First-principles data

Crystal  Space group  expt.  Functional  Remark  Average volume per atom [Å^3/atom]
Mo4S6TeSe  P1  -  rev-vdW-DF2  -  19.2
Ni2La3N3SbP  Cmcm  -  PET-OMat-S (machine-learned potential)  -  17.2
KAsF4  C2  -  SevenNet-l3i5 (machine-learned potential)  -  18.3
K2BC3N3  Fdd2  -  SevenNet-0 (machine-learned potential)  -  18.6
Pt4NiCo3  I4/mmm  -  GGA-PBEsol  -  12.9
In3GaAl2N4P2  C2  -  GGA-PBEsol  doubtful: it relaxed to a cell whose proportions differ from the given one's by over 8%  15.9
Pb2HgS3  C2/m  -  r²SCAN+SOC  -  25.8
Na10KCsAs4  C2/m  -  r²SCAN  -  32.0
magnesium tetraphosphide  P21/c  volume 19.46 Å³/atom (diffraction)  WC  -  19.4
Sc2Sb2S3Te3  Pm  -  rev-vdW-DF2  -  27.3
ordered MoS0.6Se1.4  Cm  -  r²SCAN+D3(BJ)  -  19.7
La3ScAs4Te4  Pm  -  HSE  -  26.8
PtLaSbO6  P312  -  r²SCAN  -  14.0
Zn3CdSTe3  Cm  -  Stillinger-Weber (force field)  -  27.5
MnCs2I6  Fm-3m  -  PET-OMat-S (machine-learned potential)  -  44.7
Ru3CrNb2  R-3m  -  GGA-PBEsol  -  14.7
GaAg3Sr  I4mm  -  GGA-PBEsol  -  22.0
LuSc5Hf2N8  Immm  -  r²SCAN  -  11.7
SrLa2S2F4  I4/mmm  -  GGA-PBEsol  -  17.6
Ni5As2  Ibam  Ni5As2 (P63cm): volume 12.02 Å³/atom (diffraction)  SevenNet-0 (machine-learned potential)  -  12.0
Cd5ZnHg4S6Te4  Cm  -  GGA-PBEsol  -  27.9
ReMoS3Te  Pmn21  -  rVV10  -  20.2
Pd5NiTi2  I4/mmm  -  MACE-MPA-0 (machine-learned potential)  -  14.6
Al4Ag2Cu3  Imm2  -  EAM (force field)  -  15.3
GaAl3AsP2Bi  Cm  -  r²SCAN  -  23.6
Nb3Ti2N5  I4/mmm  -  r²SCAN  -  10.3
Al2Hg2AuAg3Sc8  Cm  -  HSE  -  20.4
Pt3PdSe8  R-3  -  r²SCAN  -  19.8
Mg2Al2Se3Te2  P-3m1  -  PBEsol+D3(BJ)  -  24.5
Pb2Si  Fm-3m  -  GGA-PBEsol  -  28.6
ErPtSb  F-43m  -  r²SCAN  -  23.4
Mo4ZrHfO16  C2  -  GGA-PBEsol  -  12.8